Computed values

Within DFT-PBEsol, AgBi₃As₂Te₂ (P4̄m2, No. 115) is found to have a calculated band gap of 0.00 eV.
Within SOGGA, Ti₈Pb (I4/mmm, No. 139) is found to have a calculated band gap of 0.00 eV.
Ba₂Pd₆GaAs (R3̄m, No. 166) was studied in optB86b-vdW, where its calculated band gap equals 0.00 eV.
Within DFT-HSE06, YGaO₃ (Pm3̄m, No. 221) (using the LaGaO₃ cell parameters) is found to have a calculated band gap of 4.16 eV.
Within DFT-HSE06, CoPtMn₂ (I4̄m2, No. 119) is found to have a calculated band gap of 0.00 eV.
Within DFT-PBEsol, NiPt₃Te₄ (Fmmm, No. 69) ((001) biaxial strain, ε = +3%) is found to have a calculated band gap of 0.00 eV.
InAlSe₃ (Cmc2₁, No. 36) (+3% (010) biaxial strain, out-of-plane dimension fixed) was studied in vdW-DF-cx, where its calculated band gap equals 0.96 eV.
Within DFT-HSE06, CaCu₂O₂ (I4₁/amd, No. 141) is found to have a calculated band gap of 2.85 eV.
Within mBEEF, Ca₂HfS₄ (Pbam, No. 55) (using the Sr₂HfS₄ cell parameters) is found to have a calculated band gap of 2.18 eV.
In the lab, unstrained ZrTiO4 (alloy, Pbcn) shows a band gap of 3.65 eV (diffuse reflectance at room temperature). ZrTiO4 (P-421m) (+2% uniaxial strain along [001], other dimensions held) was studied in r2SCAN+rVV10, where its calculated band gap equals 2.64 eV.
ordered Ta₀.₂₅Nb₀.₇₅P₂ (P1, No. 1) ((001) biaxial strain, ε = +3.6%) was studied in GAM (remark: doubtful: it relaxed to a cell whose proportions differ from the given one's by over 8%), where its calculated band gap equals 0.00 eV.
Within PBEsol+DMFT, ZnNi₅ (P6̄2m, No. 189) is found to have a calculated band gap of 0.00 eV.
LiCuPb₂Cl₆ (R3, No. 146) was studied in DFT (LDA) (remark: doubtful: it relaxed to a cell whose proportions differ from the given one's by over 8%), where its calculated band gap equals 1.89 eV.
CsHgAlCl₆ (P312, No. 149) was studied in DFT-PBEsol, where its calculated band gap equals 2.85 eV.
Sr₂Hf₂ZrO₈ (C2/m, No. 12) was studied in GW (G₀W₀@r2SCAN), where its calculated band gap equals 6.23 eV.
MnCo7 (Fm-3m) (at 6 GPa) was studied in PBEsol+DMFT, where its calculated band gap equals 0.00 eV.